1. orthorhombic BaHgS2 in #26: Boltzmann equation in r2SCAN off-diagonal share of the lattice thermal conductivity at 300 K from r2SCAN Boltzmann transport 13.32 %, r2SCAN Boltzmann-transport lattice thermal conductivity anisotropy (highest/lowest direction) at 300 K 1.76, lattice thermal conductivity along the least conductive direction at 300 K (BTE, r2SCAN) 0.72 W m⁻¹ K⁻¹, r2SCAN Boltzmann-equation mean phonon linewidth relative to frequency at 300 K 3.99 %, directionally averaged lattice contribution to the thermal conductivity at 300 K (DFT, r2SCAN) 1 W m⁻¹ K⁻¹
2. orthorhombic Li4TiO4 in #63: HSE computed smallest direct band-gap energy E_g,dir 6.53 eV
3. tetragonal Ta3Si2 in #127, (201) face: r2SCAN+rVV10 γ_surf 2.44 J m-2
4. Sc3TaRu4 in I4/mmm, (100) surface: r²SCAN work function 4.12 eV
5. tetragonal CdBeSe2 in #122, temperature: 600, bands: hse06, carriers: electrons, doping: 19: AMSET without the carriers' screening of phonons (r2SCAN's bands fitted to HSE06's, with spin-orbit coupling) Seebeck coefficient calculated with AMSET at 600 K and an electron concentration of 10¹⁹ cm⁻³ -187 μV K⁻¹, AMSET-calculated power factor (PF) at 600 K, maximised over electron concentration 3.7 μW/(cm K²), AMSET power factor at 600 K and optimal electron doping along the most favourable axis 4.0 μW/(cm K²), AMSET n-type PF_best/PF_worst at 600 K and the optimal doping for the best axis 1.3, peak dimensionless figure of merit for electron carriers at 600 K with an assumed phonon thermal conductivity κ_ph 0.19
6. wurtzite BP in P63mc: HSE computed electronic band gap 1.70 eV [observed: BP (zinc blende, F-43m): band gap = 2.02 eV (single crystal, 298 K, indirect, photo-emf at Au contact)]
7. orthorhombic Ac4GaSi3 in #25: r²SCAN volume 29.3 Å³ per atom
8. Al2SbP in I-42d: HSE computed electronic band gap 1.80 eV
9. cubic HfNiBi in #216: r²SCAN ratio of the second-largest to the largest principal plasma energy 1, α_sol (flat surface) 53 %, daylight transmittance at a film thickness of 200 nm 0.00 %, LSPR quality factor −ε′/ε″ (λ = 555 nm) 0.00, R at 555 nm 42 %, reflectance difference between polarizations at 555 nm 0 points
10. inverse perovskite Ba3PbO: r2SCAN+rVV10 volume 32.4 Å³ per atom [observed: volume = 32.54 Å³/atom (diffraction)]
11. perovskite TlCrO3: r2SCAN+U E_f -1.61 eV atom⁻¹
12. trigonal Y2Rh3In in #164: r²SCAN E_f -0.82 eV atom⁻¹
13. Ca3BN3 in P4/mmm: r2SCAN+rVV10 (remark: or more) largest principal effective mass of holes 50 m0
14. hexagonal NbMoTe4 in #187: optB86b-vdW net magnetization 0.00 μ_B/atom
15. rhombohedral ZnGa4As4S in #160: r²SCAN E_f -0.54 eV atom⁻¹
16. monoclinic BaBi2O4 in #12: r2SCAN+rVV10 r2SCAN Boltzmann-transport lattice thermal conductivity κ_l along the best-conducting direction at 300 K 5.06 W m⁻¹ K⁻¹